With DFT-PBEsol, we obtain for the (010) surface plane of distrontium cerium oxide (Sr2CeO4) [Pbam] (film thickness 5.1 Å) an electron affinity of 1.8 eV.

Calculations on SrRhZn [Pnma] with hybrid DFT (HSE06) (remark: doubtful: it includes the strain energy of another functional's geometry) yield a formation energy of -0.4 eV/atom.

With HISS, we obtain for Al incorporated on the Ge sublattice (site 3 of 3) in Rh4Ge3Si [Pm] (sublattice concentration 1/12) a density of states within about 0.4 eV of the Fermi level of 0.302 states/eV per atom.

Calculations on LaNiCuSi2 [P4/nmm] with DFT-PBEsol yield a formation energy of -0.7 eV/atom.

With PET-OMat-S (machine-learned potential), we obtain for CoNiAs [F-43m] a formation energy of -0.2 eV/atom.

Calculations on the (110) surface of Sc3NiZn2 [P4/mmm] (4.6 Å film) with DFT (r2SCAN) yield a density of states within about 0.2 eV of the Fermi level of 1.098 states/eV per atom.

With DFT-PBEsol, we obtain for CaWO4 [I41/a] a volume of 13 Å³/atom. Experiment gives it a volume of 13.04 Å³/atom (298 K, diffraction).

Calculations on Pb incorporated on the Mg sublattice in BaCa2Mg2Sn2 [R-3m] (sublattice concentration 1/8) with hybrid DFT (HSE06) yield a substitution energy of 0.4 eV.

Calculations on Zr3O(10-10) surface [R-3c] (film thickness 8.1 Å) with vdW-DF-cx yield a density of states within about 0.2 eV of the Fermi level of 0.790 states/eV per atom.

With DFT (r2SCAN), we obtain for LaAg5 [P6/mmm] a density of states within about 0.4 eV of the Fermi level of 0.592 states/eV per atom.

With DFT (r2SCAN), we obtain for P incorporated on the C sublattice (site 1 of 3) in TiHfCN [P4mm] (sublattice concentration 1/12) a density of states within about 0.4 eV of the Fermi level of 0.301 states/eV per atom.

Calculations on a neutral native Te interstitial in BeHg6Te7 [R3] (28 atoms per supercell, pure elements as reference) with PET-OMat-S (machine-learned potential) yield a formation energy of 1.3 eV.

Calculations on CsAcTe2 [R-3m] with DFT-PBEsol yield a bulk modulus of 25 GPa.

With DFT (r2SCAN), we obtain for Ge incorporated on the Cr sublattice in C15 NbCr2 (sublattice concentration 1/16) a density of states within about 0.4 eV of the Fermi level of 0.901 states/eV per atom.

With DFT (LDA), we obtain for the (100) surface of Ag3AsS4 [I-42m] (8.4 Å film) an electron affinity of 4.8 eV.

Calculations on TiMn4Te4 [I4/m] with MACE-MPA-0 (machine-learned potential) yield a bulk modulus of 42 GPa.

Calculations on MoCo3Si5(11-20) surface [P3m1] (film thickness 3.8 Å) with DFT (r2SCAN) yield a density of states within about 0.2 eV of the Fermi level of 0.553 states/eV per atom.

With DFT-PBEsol, we obtain for a neutral W vacancy in WCr2PtN [P4/mmm] (periodic cell with 40 atoms) a density of states within about 0.4 eV of the Fermi level of 0.898 states/eV per atom, a net spin moment of the cell of 0.001 μB and a largest spin moment on one atom of 1.133 μB.

Calculations on a (101) film of Pt4Ag (about 10 Å thick ({531} on the underlying cubic axes), with Pd for the outermost Pt) with BEEF-vdW yield a density of states within about 0.2 eV of the Fermi level of 1.428 states/eV per atom.

Calculations on Fe4Pt5 [I4/mmm] with DFT-PBEsol yield an elastic constant C44 of 103.0 GPa and a largest spin moment on one atom of 2.887 μB.

With DFT (r2SCAN), we obtain for Nb substituting for Hf in Rb2Ag2HfS4 [C222] (1 in 4) a net spin moment of the cell of 1 μB and a largest spin moment on one atom of 0.588 μB.

Calculations on pyrite-type zinc dioxide(110) surface (film thickness 3.4 Å) with DFT (r2SCAN) yield an electron affinity of 4.3 eV.

With BEEF-vdW, we obtain for Zn substituting for Ni (4-fold site) in Ni5B3 [Fmmm] (1 in 20) a density of states within about 0.4 eV of the Fermi level of 0.488 states/eV per atom.

With EAM (force field), we obtain for PdAu5Cu4 [Cmmm] a shear modulus (Hill average) of 35.03 GPa, a Young's modulus (Hill average) of 97.04 GPa, a highest zone-centre vibration of the computed cell of 200.7 cm⁻¹, an energy of mixing from Au3Cu2 and Pd3Cu2 in the I4/mmm structure of 4.759 meV/atom, a Poisson's ratio (Hill average) of 0.385 and a longitudinal speed of sound in a polycrystal of 3.516 km/s.